In experiments on OsP2 (Pnnm), the volume is 14.45 Å³/atom (120 K, diffraction). According to optB88-vdW, marcasite-type OsP2 [Pnnm] has a volume of 15.1 Å³/atom. Measurements on ZnAs2 (P21/c) find a volume of 23.29 Å³/atom (diffraction). According to MS2, monoclinic zinc diarsenide [P21/c, no. 14] has a volume of 22.8 Å³/atom. In experiments on In2Na2GeSe6 (Cc), the volume is 28.33 Å³/atom (293 K, diffraction). At the DFT (PBE) level, monoclinic In2Na2GeSe6 [Cc, no. 9] shows a volume of 30.5 Å³/atom. When Rb4Ge(P2S6)2 (C2/c) is measured, the volume is 27.35 Å³/atom (293 K, diffraction). At the vdW-DF-cx level, Rb4Ge(P2S6)2 [C2/c] shows a volume of 26.9 Å³/atom.